First-principles data

Task: estimate the r2SCAN result for Cs2NaScCl6 (cesium sodium scandium chloride) in P4/mmm (P4/mmm order with 33% unlike pairs).
Answer: atomic volume 29.5 Å3/atom

Task: estimate the PET-OMat-S (machine-learned potential) result for Al4PtCo2 in R-3m (R-3m order with 50% unlike pairs).
Answer: atomic volume 13.9 Å3/atom

Q: What does PBEsol give for InAuCu2 in P4/mmm?
A: The atomic volume is 15.2 Å3/atom.

Task: estimate the MS2 result for TaCoNiAl in F-43m (remark: doubtful: a missing or small moment may come from starting with too little spin, or none).
Answer: atomic volume 12.8 Å3/atom

Task: estimate the MACE-MPA-0 (machine-learned potential) result for Cu4PdU in F-43m.
Answer: atomic volume 14.8 Å3/atom

Task: estimate the PET-OMat-S (machine-learned potential) result for AgCa2LiCl6 in R3 (at 2 GPa).
Answer: atomic volume 23.8 Å3/atom

Q: What does LDA give for WPdTe3Se in P3m1?
A: The atomic volume is 23.0 Å3/atom.

Task: estimate the PET-OMAD-S (machine-learned potential) result for Ag3Ba2Se2Te2 in I4/mmm.
Answer: atomic volume 28.9 Å3/atom

Task: estimate the PET-OMat-S (machine-learned potential) result for RhLa2CaO6 in R-3 (-1.5% biaxial strain in the (0001) plane).
Answer: atomic volume 13.8 Å3/atom

Q: What does PBEsol give for 21R-SiC in R3m (at 6 GPa)?
A: The atomic volume is 10.1 Å3/atom.
Measurements on SiC (P3m1) at ambient pressure find a volume of 10.34 Å³/atom (diffraction).

Task: estimate the MACE-MPA-0 (machine-learned potential) result for CaCdZnSi2 in I-4m2.
Answer: atomic volume 20.0 Å3/atom

Q: What does rVV10 give for Hf3S4Te2 in C2/m?
A: The atomic volume is 26.8 Å3/atom.

Task: estimate the PBEsol result for ordered Sc4.5Al1.5N in P-3m1 (at 4 GPa).
Answer: atomic volume 17.3 Å3/atom

Task: estimate the MACE-MPA-0+D3(BJ) (machine-learned potential) result for MnK2S2 in Ibam.
Answer: atomic volume 26.8 Å3/atom
When it is measured, the volume is 27.06 Å³/atom (diffraction).

Task: estimate the HSE06+D3(BJ) result for C6N6O3 in P21/c.
Answer: atomic volume 13.6 Å3/atom
When it is measured, the volume is 13.90 Å³/atom (293 K, diffraction).

Task: estimate the rev-vdW-DF2 result for La2Te2S in R-3m (-3% biaxial strain in the (0001) plane).
Answer: atomic volume 33.5 Å3/atom